Computed values

Task: estimate the HSE06@PBE result for InGaSe2 (space group P3m1, no. 156).
Answer: calculated direct band gap 1.176 eV

Task: estimate the HSE06@PBE result for tetragonal Ag2HgI4 ((001)-plane biaxial strain: -1.2%).
Answer: calculated direct band gap 2.155 eV
Measurements on Ag2HgI4 (I-4) find a band gap of 2.45 eV (nanostructure, diffuse reflectance).

Q: What does HSE06@PBE give for BaPbZr2O6 (space group Amm2, no. 38) (P = 9 GPa)?
A: The calculated direct band gap is 5.282 eV.

Task: estimate the PBE0@PBE result for wolframite-type ZnWO4 ((100)-plane biaxial strain: +1%).
Answer: calculated direct band gap 5.337 eV

Q: What does DFT-HSE06 give for KScHf2O6 (space group Amm2, no. 38)?
A: The calculated direct band gap is 5.557 eV.

Q: What does HSE03 give for CsRbZrI6 (space group F-43m)?
A: The calculated direct band gap is 2.380 eV.

Task: estimate the revPBE result for a free-standing 2D crystal of MoSeTe.
Answer: calculated direct band gap 1.222 eV

Task: estimate the DFT-PBEsol result for SnGeSi2O8 (space group Cmmm) (at 20 GPa).
Answer: calculated direct band gap 3.415 eV

Task: estimate the HSE06@PBE result for pyrite-type CdS2 (uniaxially strained by +3% along [111]).
Answer: calculated direct band gap 2.388 eV

Task: estimate the DFT-PBE result for Ag2CrO4 (space group Cmcm, no. 63).
Answer: calculated direct band gap 1.036 eV

Task: estimate the DFT-r2SCAN result for MgIn2SiO6 (space group P-6m2, no. 187).
Answer: calculated direct band gap 0.948 eV

Q: What does DFT-PBE give for La2O2Te (space group I4/mmm, no. 139) ((001)-plane biaxial strain: -1%)?
A: The calculated direct band gap is 2.120 eV.

Task: estimate the DFT (LDA) result for Ga2Al2Se3S (space group P3m1, no. 156) (P = 6 GPa).
Answer: calculated direct band gap 1.790 eV

Q: What does PBE0@PBE give for c-HfO2?
A: The calculated direct band gap is 6.391 eV.
Experimentally, HfO2 (monoclinic, P21/c) has a smallest direct gap of 5.61 eV (powder, 300 K, diffuse reflectance).

Task: estimate the HSE06@PBE result for HfSiC2 (space group P6_3mc, no. 186).
Answer: calculated direct band gap 1.784 eV

Task: estimate the DFT-PBEsol result for BaAg2O2 (space group I4_1/amd, no. 141) (lattice fixed to that of SrAg2O2).
Answer: calculated direct band gap 1.760 eV